First-principles data

| Crystal | Space group | Case | Functional | Remark | Result | experimental value |
|---|---|---|---|---|---|---|
| cubic NaCaNbBiO₆ | F4̄3m, no. 216 | - | DFT-PBEsol | - | computed band gap 0.00 eV | - |
| LiSnBi | F-43m | - | PET-OMat-S (machine-learned potential) | - | volume 32.4 Å³/atom | - |
| cubic ScNiBi | F4̄3m, no. 216 | same cell size and shape as ScNiSb | DFT-PBE | - | magnetic moment 0.00 μB/atom | - |
| SnPbS4 | I-4 | - | DFT (LDA) | - | volume 25.7 Å³/atom | - |
| rhombohedral lead titanium oxide (PbTiO₃) | R32, no. 155 | same cell size and shape as PbSnO₃ | GW (G0W0@PBEsol) | - | computed band gap 1.47 eV | - |
| cubic AuIn | Fm3̄m, no. 225 | - | PET-OMat-S (machine-learned potential) | - | energy relative to the P4/mmm structure -70.02 meV/atom | - |
| hexagonal VAl | P6̄m2, no. 187 | (0001) in-plane biaxial strain of +4.5% | PET-OMat-S (machine-learned potential) | - | volume 15.6 Å³/atom | - |
| tetragonal lanthanum copper oxysulfide (LaCuOS) | P4/nmm, no. 129 | - | DFT (r2SCAN) | without LO-TO splitting | highest zone-center phonon 470 cm-1 | - |
| monoclinic InGa₅As₃Sb₃ | Cm, no. 8 | - | SevenNet-0 (machine-learned potential) | - | volume 27.7 Å³/atom | - |
| orthorhombic gallium vanadate (GaVO₄) | Cmmm, no. 65 | - | DFT-PBE | - | formation energy -1.98 eV/atom | - |
| cubic thallium lead iodide (TlPbI₃) | Pm3̄m, no. 221 | - | MACE-MPA-0+D3(BJ) (machine-learned potential) | - | formation energy -0.81 eV/atom | - |
| monoclinic ordered SnS₁.₅Se₀.₅ | Cm, no. 8 | +1.5% (100) biaxial strain, out-of-plane dimension fixed | MACE-MPA-0+D3(BJ) (machine-learned potential) | - | energy relative to the unstrained cell 5.246 meV/atom; mean in-plane stress, positive in tension 2.328 GPa | - |
| B1-molybdenum mononitride | Fm3̄m, no. 225 | - | optB88-vdW | - | formation energy -0.26 eV/atom | MoN (phase not stated): formation enthalpy -70 kJ/mol, or -0.363 eV/atom |
| hexagonal stannic oxide (SnO₂) | P6₂22, no. 180 | - | DFT-PBE | - | computed band gap 1.60 eV | SnO2 (P42/mnm): band gap 3.6 eV (300 K, optical) |
| monoclinic ordered Ge₀.₇₅Si₀.₂₅O₂ | C2/m, no. 12 | - | DFT (r2SCAN) | - | computed smallest direct gap 2.993 eV | - |
| MgTiS3 | P4mm | - | vdW-DF-C09 | - | computed band gap 0.54 eV | - |
| orthorhombic ordered AlP₀.₂₅As₀.₅Sb₀.₂₅ | Pmm2, no. 25 | - | MACE-MPA-0 (machine-learned potential) | - | volume 24.0 Å³/atom | - |
| B3NPAs | Cm | - | DFT-PBEsol | - | volume 10.3 Å³/atom | - |
| orthorhombic Hf₂CoNi₂Si₄ | Imm2, no. 44 | at a pressure of 2.5 GPa | SCAN | - | density of states within about 0.2 eV of the Fermi level 0.590 states/eV per atom | - |
| wurtzite boron phosphide | - | - | r2SCAN+D3(BJ) | - | elastic constant C33 488.5 GPa; elastic constant C44 145.5 GPa; Poisson's ratio (Hill average) 0.119; Vickers hardness (empirical estimate) 26.71 GPa; longitudinal speed of sound in a polycrystal 11.68 km/s; transverse speed of sound in a polycrystal 7.675 km/s | BP (F-43m): Poisson's ratio 0.15 (polycrystal, derived from nanoindentation modulus and X-ray bulk modulus), Knoop hardness 3600 kgf/mm² |
| rock-salt ZnS | Fm-3m | - | DFT-PBEsol | - | volume 15.8 Å³/atom | ZnS (8-layer polytype, P63mc): volume 19.71 Å³/atom (diffraction) |
| hexagonal NbWS₂Te₂ | P6̄m2, no. 187 | - | PBE+D3(BJ) | - | volume 21.0 Å³/atom | - |
| hexagonal Ti₄CoAlN₂ | P6̄m2, no. 187 | [0001] axis strained uniaxially by -3% | WC | - | computed band gap 0.00 eV | - |
| monoclinic ordered Sc₀.₅Al₀.₅N | Cm, no. 8 | [001] axis strained uniaxially by +1.5% | DFT-PBE | - | volume 12.4 Å³/atom | - |
| monoclinic ordered Hf₀.₂₅Ti₀.₇₅O₂ | Cm, no. 8 | shear strain of +2.4% between the [001] and [010] directions | GFN1-xTB (tight binding) | - | energy relative to the unstrained cell 0.735 meV/atom; shear stress 1.060 GPa | - |
| orthorhombic AlB₃N₄ | Imm2, no. 44 | - | TPSS | - | computed smallest direct gap 3.083 eV | - |
| orthorhombic ordered CaZr₀.₅Ti₀.₅O₃ | Pmm2, no. 25 | - | DFT-PBE | doubtful | electron effective mass 1.03 m_e | - |
| orthorhombic ordered PtGe₀.₅Si₀.₅ | Pmc2₁, no. 26 | - | MACE-MPA-0 (machine-learned potential) | - | lowest optical phonon at the zone centre (negative if imaginary) 16.69 cm⁻¹ | - |
| γ-Si3N4 | Fd-3m | - | DFT-PBEsol | - | lowest optical phonon at the zone centre (negative if imaginary) 309.2 cm⁻¹; mean electronic relative permittivity 5.312; long-wavelength refractive index (mean over directions) 2.305; birefringence (extraordinary less ordinary index) 0.000 | Si3N4 (P63/m): electronic permittivity 4; Si3N4 (amorphous): refractive index 2 (at 1060 nm, 298 K) |
| arsenic(III) selenide (As₂Se₃) | - | 2D sheet, same cell size and shape as Sb₂Se₃ | DFT-PBE | - | electron affinity 5.16 eV | - |
| monoclinic BaCoGe₂O₆ | C2/c, no. 15 | - | PBE+U | - | volume 13.8 Å³/atom | - |
| La4O3Se3 | P2/m | - | DFT-PBEsol | - | formation energy -2.51 eV/atom | - |